{"formula": "orthorhombic Bi2WO6", "sg": "Aea2", "case": "uniaxial [010] strain of -0.75%", "lab value": "unstrained Bi2WO6 (Pca21): volume 13.55 Å³/atom (diffraction)", "xc": "DFT (PBEsol)", "volume per atom [Å^3/atom]": 13.7}
{"formula": "tetragonal ZrTiCu", "sg": "I4mm", "xc": "WC", "electronic DOS in a window of about ±0.2 eV centered on the Fermi energy [states/eV per atom]": 0.655, "avg. Fermi velocity vF [10⁵ m/s]": 3.258}
{"formula": "rhombohedral Ti4Pt", "sg": "R-3m", "xc": "DFT (PBEsol)", "remark": "without LO-TO splitting", "highest phonon wavenumber at q = 0 (without LO–TO splitting) [1/cm]": 260}
{"formula": "trigonal AgTlGeBr6", "sg": "P312", "xc": "HSE06 hybrid DFT", "me* [m₀]": 0.98}
{"formula": "monoclinic La3Y3InGa2Ge3", "sg": "C2", "xc": "DFT (PBEsol)", "formation energy per atom [eV atom⁻¹]": -0.75}
{"formula": "rhombohedral Sc6YGaO12", "sg": "R-3", "xc": "rVV10", "remark": "doubtful: it includes the strain energy of another functional's geometry", "formation energy per atom [eV atom⁻¹]": -3.51}
{"formula": "monoclinic ordered Ta0.5Nb0.5Pt", "sg": "C2/m", "case": "(001) biaxial strain, ε = +1.6%", "xc": "DFT (PBEsol)", "computed Eg [eV]": 0.00}
{"formula": "cubic NbRuRhGa", "sg": "F-43m", "xc": "DFT (PBEsol)", "lowest optical phonon frequency at Γ (imaginary shown as negative) [1/cm]": 148.8}
{"formula": "tetragonal GaAsS4", "sg": "I-4", "xc": "r2SCAN meta-GGA", "volume per atom [Å^3/atom]": 24.1}
{"formula": "ScZrRhCu", "sg": "F-43m", "xc": "BLYP", "electronic DOS in a window of about ±0.2 eV centered on the Fermi energy [states/eV per atom]": 0.774, "avg. Fermi velocity vF [10⁵ m/s]": 3.755}
{"formula": "rhombohedral Ca2In4SO7", "sg": "R3m", "xc": "DFT (PBEsol)", "bulk modulus B [GPa]": 106}
{"formula": "tetragonal Ba4GeAs", "sg": "P4/mmm", "xc": "r2SCAN meta-GGA", "lattice parameter along the a axis [Å]": 5.617, "lattice parameter c [Å]": 7.922, "ρ [g/cm3]": 4.629, "mean nearest-neighbour (NN) spacing [Å]": 3.436, "mean interatomic distance between arsenic and its 8 nearest neighbouring atoms [Å]": 3.435}
{"formula": "hexagonal MgMoN2", "sg": "P63/mmc", "xc": "TPSSh", "computed Eg (direct) [eV]": 2.193}
{"formula": "hexagonal V2InN", "sg": "P63/mmc", "xc": "OFR2", "volume per atom [Å^3/atom]": 12.9}
{"formula": "cubic AlPt", "sg": "Pm-3m", "case": "lattice parameters set to ScPt values", "xc": "DFT (PBEsol)", "remark": "doubtful", "avg. Fermi velocity vF [10⁵ m/s]": 8.829}
{"formula": "tetragonal Sc2MnAuC", "sg": "P4/mmm", "case": "under 2 GPa", "xc": "r2SCAN meta-GGA", "remark": "not the ground state", "lattice parameter along the a axis [Å]": 4.512, "lattice parameter c [Å]": 3.904, "ρ [g/cm3]": 7.393, "mean nearest-neighbour (NN) spacing [Å]": 2.280, "distance from carbon to the closest atom in its first coordination shell [Å]": 1.952, "longest C–neighbour distance in the first coordination sphere [Å]": 1.952}